Formula, Symmetry, Case, Theory, Remark, Result, measured
MgZnSe2, R3m, -, DFT-PBE, -, shear modulus (Hill average) 20.20 GPa; Young's modulus (Hill average) 53.42 GPa; energy relative to the R-3m structure -168.1 meV/atom, -
fcc Cu, -, -, DFT-PBE, -, volume 12.0 Å³ per atom, volume = 11.50 Å³/atom (diffraction)
SnPb5Si2, P3m1, -, DFT-PBE, -, lowest optical phonon at the zone centre (negative if imaginary) 16.00 cm⁻¹, -
orthorhombic Sn2CdAg5, #25, -, DFT (r2SCAN), -, formation energy 0.03 eV per atom, -
cubic ordered Ge0.5Sn2.5N4, #216, -, HSE06@PBE, -, calculated band gap 1.46 eV, -
CdI2, -, 2D sheet, hybrid DFT (HSE06), -, calculated smallest direct gap 3.632 eV, -
beta-AlCo, -, -, DFT (LDA), -, volume 10.8 Å³ per atom, -
Mo2S3Se, P21/m, +1.2% biaxial strain in the (001) plane, HSE06@PBE, -, calculated band gap 1.19 eV, "Mo2S3Se (alloy, P63/mmc): optical gap = 1.79 eV (1 layer, photoluminescence)"
TaTi2C3, Immm, +6.75% shear strain between [001] and [100], vdW-DF, -, density of states within about 0.2 eV of the Fermi level 0.279 states/eV per atom, -
rhombohedral ordered Ge0.3Si0.7, #160, +2% (0001) biaxial strain, PET-OMAD-S (machine-learned potential), -, "energy relative to the unstrained cell 8.928 meV/atom; mean in-plane stress, positive in tension 3.355 GPa", -
tetragonal AuCs2AsI6, #123, "P4/mmm ordered phase, 67% dissimilar pairs", DFT-PBEsol, -, density 5.710 g/cm³; mean distance to the nearest neighbour 3.097 Å, -
tetragonal AlPO4, #82, -, DFT (LDA), without LO-TO splitting, highest zone-center phonon frequency 1089 cm⁻¹, -